Sc3Zn2Cd in P4/mmm by r²SCAN+SOC -> calculated electronic band gap 0.00 eV
CdInGaSiO6 in R3 by SCAN -> calculated electronic band gap 2.52 eV
Lu2Rh3Ge in R-3m by HSE -> calculated electronic band gap 0.00 eV
AgAlSiO4 in I-4 by TASK -> calculated electronic band gap 3.90 eV
SrSnH6 in Fm-3m by HSE -> calculated electronic band gap 2.60 eV
beta-Sn in I41/amd, +1.5% uniaxial strain along [110] by HISS+SOC -> calculated electronic band gap 0.00 eV; vs experiment: unstrained Sn (I41/amd): band gap = 0 eV (a metal, no gap)
Na2YBiTe3Se in Pm, +1% (010) biaxial strain by HISS -> calculated electronic band gap 2.31 eV
VFeF6 in R-3, -2% (0001) biaxial strain by HSE12 (remark: doubtful) -> calculated electronic band gap 3.54 eV
Hf2SnGeO8 in Cmmm by DD-PBE0 -> calculated electronic band gap 4.29 eV
galena (PbS), under uniaxial strain of -0.5% in the [110] direction by HSE -> calculated electronic band gap 0.82 eV; vs experiment: unstrained PbS (Fm-3m): band gap = 0.42 eV (300 K)
Sr2CdSe3 in Immm by evGW0@r²SCAN -> calculated electronic band gap 2.71 eV
2H-SnS2 in P-3m1 by LC-ωPBE -> calculated electronic band gap 7.06 eV; vs experiment: band gap = 2.28 eV (single crystal, 300 K, indirect, XPS and IPES)
ThNI in P4/nmm by HSE06+D3(BJ) -> calculated electronic band gap 3.55 eV
BiSbSe3 in Pmn21 by HSE06+D3(BJ) -> calculated electronic band gap 1.26 eV
NaPS2 in C2/c by revPBE0 -> calculated electronic band gap 2.88 eV
GeSiC2 in P-6m2, -0.5% uniaxial strain along [11-20] by HSE06+D3(BJ) -> calculated electronic band gap 2.11 eV